Calculated properties

| formula | symmetry | case | theory | remark | result | lab value |
|---|---|---|---|---|---|---|
| ordered Sr₀.₅Ca₀.₅SnO₃ | I4̄2m | - | mBJ | doubtful | reciprocal of the direction-averaged inverse hole effective mass 1.868 mₑ | - |
| PbGa2O4 | Cc | -0.75% biaxial strain in the (001) plane | GLLB-SC | - | reciprocal of the direction-averaged inverse hole effective mass 2.295 mₑ | - |
| HfNbN₂ | P6̄m2 | - | PBE | - | ΔEf -1.4 eV per atom | - |
| ordered Hg₀.₂Zn₀.₈Te | I4̄ | - | HSE06@PBE | - | computed lowest direct band-gap energy E_dir 1.577 eV | - |
| PdAg3 | I4/mmm | +1.5% uniaxial strain along [001] | PBE | - | lowest zone-centre optic mode frequency (negative when imaginary) 110.7 1/cm | - |
| Cs2LiSbBr6 | P4/mmm | - | LDA | - | lattice parameter a 5.421 Å; c-axis lattice parameter 10.92 Å; density ρ 4.525 g/cm3; nearest-neighbor distance averaged over all atoms 2.868 Å | - |
| 10H-zinc monosulfide | - | initial space group P63mc | PBEsol | - | cell volume per atom 19 A^3/atom | volume 19.76 Å³/atom (10-layer polytype, diffraction) |
| GeSSe | P3m1 | - | PBE+D3(BJ) | - | cell volume per atom 21 A^3/atom | - |
| TaAs | P-6m2 | - | PBEsol | - | cell volume per atom 17 A^3/atom | - |
| Cd₃SSe₂ | Imm2 | - | PBE+D3(BJ) | - | computed VBM–CBM gap 0.6 eV | - |
| Ba₂LaCu₂NbO₈ | P4/mmm | - | PBEsol | - | cell volume per atom 13 A^3/atom | - |
| ordered FeNi₂Ge₀.₅Si₀.₅ | P4/mmm | ε_biax = +2% in the (001) plane | LDA | - | near-Fermi-level density of states (DOS, window half-width ≈ 0.2 eV) 1.275 states/eV per atom; electron spin polarization in an energy window around EF -58.37 %; largest on-site spin moment 2.187 Bohr magnetons; E_strain 4.888 meV per atom; mean in-plane stress (negative in compression) 2.755 GPa | - |